Simulation summary

Compound & Symmetry & Method & Result & lab value \\
\hline
Fe2Co2Pt5Au3 & Cm, No. 8 & DFT (r2SCAN) & mean atomic volume 14.9 Å3/atom & - \\
SrPb3 & R-3m, No. 166 & WC & theoretical energy gap 0.00 eV & SrPb3 (Pm-3m): band gap = 0 eV (a metal, no gap) \\
Tl2MnSiSe4 & I-42m, No. 121 & DFT (PBEsol) & ΔEf -0.40 eV atom⁻¹ & - \\
UFe4C4 & I4/m & BEEF-vdW & density of states within about 0.2 eV of the Fermi energy 0.869 states/eV per atom; spin polarisation in the vicinity of the Fermi level 39.64 %; largest atomic spin magnetic moment 1.159 μB & - \\